First-principles data

## cesium praseodymium selenide (CsPrSe2) (R-3m, rhombohedral)
DFT-PBE results
atomic volume: 35.9 A^3/atom

## intermetallic HfRhBi (F-43m, cubic)
r²SCAN+rVV10 results
atomic volume: 21.4 A^3/atom

## barium cerium vanadium nitride (BaCe2VN5) (Immm, orthorhombic)
DFT (r2SCAN) results
atomic volume: 14.4 A^3/atom

## mercury tantalum oxide (HgTa2O6) (Cmc21, orthorhombic)
DFT-PBE results
atomic volume: 13.2 A^3/atom

## magnesium titanium carbide (Mg2Ti2C) (P-3m1, trigonal), ISPIN = 1
DFT (r2SCAN) results
atomic volume: 16.7 A^3/atom

## Li3 Sb1 Se3 (P63, hexagonal)
DFT-PBE results
atomic volume: 28.1 A^3/atom

## sodium vanadium oxide (NaVO3) (R3c, rhombohedral)
DFT (r2SCAN) results
atomic volume: 10.7 A^3/atom
experiment: NaVO3 (Cc): volume = 13.74 Å³/atom (diffraction)

## LaV2OF5 (Fdd2)
DFT (r2SCAN) results
atomic volume: 14.5 A^3/atom

## H1 Na1 O3 Si1 (P1, triclinic)
r²SCAN+rVV10 results
atomic volume: 11.4 A^3/atom

## Ca1 P3 Rb1 Rh4 Si1 (I4/mmm, tetragonal)
DFT (r2SCAN) results
atomic volume: 18.6 A^3/atom

## scandium iridium germanide (Sc4Ir7Ge6) (Im-3m, cubic)
DFT (r2SCAN) results
atomic volume: 15.9 A^3/atom

## C2 N1 U4 (R-3m, rhombohedral)
DFT (r2SCAN) results
atomic volume: 15.7 A^3/atom

## ScCrVO7 (R3)
PBE+U results
atomic volume: 19.6 A^3/atom

## intermetallic Sc6CoBi2 (P-62m, hexagonal)
DFT-PBEsol results
atomic volume: 21.9 A^3/atom

## intermetallic V2Re (P-3m1, trigonal)
DFT (r2SCAN) results
atomic volume: 13.6 A^3/atom

## RbAuCl4 (C2/c)
DFT-PBE results
atomic volume: 32.8 A^3/atom
experiment: volume = 29.33 Å³/atom (diffraction)

## vanadium molybdenum nitride (VMoN2) (P63/mmc, hexagonal)
DFT (r2SCAN) results
atomic volume: 9.5 A^3/atom

## gallium chromium vanadium oxide (GaCr2VO6) (R3, rhombohedral)
r²SCAN+rVV10 results
atomic volume: 9.7 A^3/atom

## lithium iron palladium nitride (LiFe6PdN2) (Cmme, orthorhombic)
DFT (r2SCAN) results
atomic volume: 11.1 A^3/atom

## KLi2LuO3 (P3m1)
DFT (r2SCAN) results
atomic volume: 12.8 A^3/atom

## actinium copper titanium oxide (Ac2CuTiO6) (P21/c, monoclinic)
r²SCAN+U results
atomic volume: 12.8 A^3/atom

## lithium tantalum fluoride (Li2TaF7) (R3m, rhombohedral)
DFT (r2SCAN) results
atomic volume: 16.1 A^3/atom

## lithium copper rhodium chloride (LiCu2RhCl6) (C2, monoclinic)
r²SCAN+rVV10 results
atomic volume: 19.2 A^3/atom

## sodium molybdenum fluoride (NaMoF4) (I41md, tetragonal)
DFT (r2SCAN) results
atomic volume: 13.8 A^3/atom